* RbInO2 (R-3m, No. 166): DFT-r2SCAN (remark: without LO-TO splitting) highest optical phonon frequency at Γ 481 cm⁻¹
* La2YScO6 (P-6m2, No. 187): DFT-r2SCAN unit-cell parameter a 6.070 Å, lattice constant c 6.169 Å, calculated density 4.283 g/cm^3, mean distance to the closest neighbouring atom 2.264 Å
* Ta2N (P63/mmc, No. 194), on the lattice of Re2N: DFT-r2SCAN N(E) within ~0.2 eV of EF 0.406 states/eV per atom
* FrInO2 (I-42d, No. 122), +1% uniaxial strain along [100]: DFT-r2SCAN lattice constant c 8.481 Å, calculated density 7.007 g/cm^3, mean distance to the closest neighbouring atom 2.329 Å, shortest bond length from O to its first coordination sphere 2.061 Å, longest O bond length in the first coordination shell 2.064 Å, average transverse strain -0.462 %
* A15 Mo3Si (Pm-3n, No. 223): DFT-PBEsol atomic volume 14 Å^3/atom; vs lab value: volume 14.58 Å³/atom (diffraction)
* TiZn2 (P-62m, No. 189), on the lattice of ScZn2: SCAN+rVV10 (remark: doubtful: the average over energy may be far from the value at the Fermi level itself, and can even change the other way) N(E) within ~0.2 eV of EF 0.648 states/eV per atom
* NiAs-type BaO (P63/mmc), -1.2% uniaxial strain along [1-100]: DFT-r2SCAN calculated minimum direct band gap 2.918 eV; vs lab value: unstrained BaO (NaCl type, Fm-3m): smallest direct gap 3.98 eV (single crystal, 2 K, direct gap at X point)
* MgBeAsH (P3m1): HSE12 (remark: without LO-TO splitting) highest optical phonon frequency at Γ 1582 cm⁻¹
* Sr2AgO4 (I4/mmm): MACE-MPA-0 (machine-learned potential) frequency of the lowest Γ-point optical mode (negative values denote imaginary frequencies) 74.22 cm⁻¹
* VSe2 (P63mc): rVV10 calculated density 5.518 g/cm^3, mean distance to the closest neighbouring atom 2.518 Å, unit-cell parameter a 3.404 Å, lattice constant c 12.53 Å, ⟨dNN⟩ (Se site, 3-fold coordination) 2.519 Å
* SrPtAgGe2 (I-4m2): DFT-PBEsol atomic volume 20 Å^3/atom
* AgTlSiSe4 (I-4, No. 82): DFT-r2SCAN formation energy per atom -0.4 eV/atom
* CaMgAg4Se8 (I-4, No. 82): WC (remark: doubtful: it includes the strain energy of another functional's geometry) formation energy per atom -0.4 eV/atom
* CdSiN2 (I-42d): DFT-PBEsol formation energy per atom -0.7 eV/atom
* InGa2P3 (Cmc21), +2.4% biaxial strain in the (100) plane: DFT-HSE06 calculated minimum direct band gap 1.679 eV
* MgZn2SeTe2 (P3m1, No. 156): DFT (LDA) (remark: without LO-TO splitting) highest optical phonon frequency at Γ 319 cm⁻¹